Computed values

EAM (force field) gives ZrTaCu2 (P4mm) (+2% biaxial strain in the (001) plane) a cell volume per atom of 15.5 Å3/atom.
GFN1-xTB (tight binding) predicts that NbW2MoSe8 (Pmm2, no. 25) (ε_biax = -0.75% in the (010) plane) has an E_strain of 1.034 meV atom⁻¹ and a ⟨σ_∥⟩ (tension positive) of -1.266 GPa.
PBE+SOC gives an isolated sheet of SnS2 (biaxially strained in plane by +1.5%) a calculated E_g (direct) of 1.921 eV.
DFT (PBEsol) predicts that GeWO5 (Pmc2_1, no. 26) (at the lattice parameters of SnWO5) (remark: doubtful: the gap is so narrow that the bands may be inverted) has a hole effective mass m_h* harmonically averaged over directions of 2.164 m0.
DFT (PBE) predicts that Pr3PdNi4Si (Imma, no. 74) has a cell volume per atom of 18.5 Å3/atom.
DFT (PBE) gives LuInGaAlO6 (Cm, no. 8) (+2.4% strain applied along the [010] axis) an E_strain of 3.499 meV atom⁻¹ and an applied uniaxial stress (σ > 0 for tension) of 4.049 GPa.
DFT (PBE) predicts that ferroelectric LiNbO3 (R3c, no. 161) (initial space group R3c) has a cell volume per atom of 10.9 Å3/atom. Experiment gives it a volume of 10.55 Å³/atom (diffraction).
PBE0 gives Rb2CdF2Cl2 (P4/mmm, no. 123) a calculated E_g (direct) of 6.107 eV.